{"compound": "TiNiCo2", "space_group": "P4/mmm, tetragonal", "system": "on the lattice of TiRhCo2", "method": "SevenNet-l3i5 (machine-learned potential)", "second-order elastic constant C44 [GPa]": 49.46, "ν (Hill average)": 0.344, "longitudinal acoustic velocity (polycrystalline average) [km s⁻¹]": 5.119, "shear sound speed (polycrystalline) [km s⁻¹]": 2.497, "Debye temperature (elastic) [K]": 356.4}
{"compound": "WCo3Ni4", "space_group": "I4/mmm, tetragonal", "method": "PBEsol+DMFT", "computed bandgap energy [eV]": 0.00}
{"compound": "Li2CaMgF6", "space_group": "R3, rhombohedral", "method": "SevenNet-l3i5 (machine-learned potential)", "wavenumber of the lowest-lying optical phonon at the Brillouin zone centre (negative if imaginary) [1/cm]": 122.1}
{"compound": "V2OF5", "space_group": "C2, monoclinic", "system": "-3.6% biaxial strain in the (001) plane, other dimensions held", "method": "PBEsol", "remark": "doubtful: differences from other cells or methods may come from unequal k-meshes, smearings or other settings", "highest spin moment of any atom [μ_B]": 1.090}
{"compound": "KTlO", "space_group": "C2/m", "system": "-0.8% uniaxial strain along [100]", "method": "HSE12s", "computed bandgap energy [eV]": 1.83}
{"compound": "Mn4N", "space_group": "Pm-3m, cubic", "method": "HSE06", "remark": "doubtful", "DOS near E_F (about ±0.2 eV) [states/eV per atom]": 0.214, "spin polarisation near the Fermi level [%]": -7.53, "highest spin moment of any atom [μ_B]": 4.125, "experimental value": "ordered moment 3.85 μB (perovskite type, for Mn, Mn(e) site, antiparallel to Mn(f))"}
{"compound": "ordered Hg0.25Zn0.75Se", "space_group": "P-4m2, tetragonal", "method": "HSEsol", "computed bandgap energy [eV]": 1.45}
{"compound": "C10H10O2S2", "space_group": "C2/c", "system": "+1.5% biaxial strain in the (010) plane", "method": "HSE06+D3", "remark": "doubtful", "directional harmonic mean hole mass ⟨1/m_h*⟩⁻¹ [m_0]": 3.757}
{"compound": "Ba3V2O8", "space_group": "R-3m, rhombohedral", "method": "HSE06", "ρ_calc [g/cc]": 5.151, "mean nearest-neighbour distance [Å]": 1.920, "lattice parameter a [Å]": 5.809, "unit cell dimension c [Å]": 21.24, "mean distance between the vanadium site and the 4 closest atoms [Å]": 1.703, "experimental value": "density 5.14 g/cm³, a = 5.785, c = 21.317 Å (powder X-ray diffraction)"}
{"compound": "LuRhH6", "space_group": "R-3m", "method": "r2SCAN", "Debye temperature (elastic) [K]": 417.4}
{"compound": "CdAl4Sb4Te", "space_group": "R3m, rhombohedral", "method": "PET-OMAD-S (machine-learned potential)", "volume per atom [Å³/atom]": 30.0}
{"compound": "V4IrNi3", "space_group": "R-3m, rhombohedral", "method": "r2SCAN", "remark": "doubtful", "computed bandgap energy [eV]": 0.00}